When Cu4AlGa2BS8 [C2] (-1.5% biaxial strain in the (001) plane, other dimensions held) is calculated with HSE, the calculated band gap E_g is 2.93 eV. When mercuric chloride [Pnma] (+1.5% biaxial strain in the (100) plane) is calculated with GW (G0W0 from PBE), the calculated band gap E_g is 5.22 eV. Experimentally, unstrained HgCl2 (Pnma) has an optical gap of 4.45 eV (300 K, optical absorption edge). When K₂CaPbI₆ [Fm3̄m] is calculated with DD-r²SCANH, the calculated band gap E_g is 4.86 eV. When Mg₄Pt₂GaPb [P6̄m2] (on the lattice of Mg4Pt2GaGe) is calculated with HSE, the calculated band gap E_g is 0.00 eV.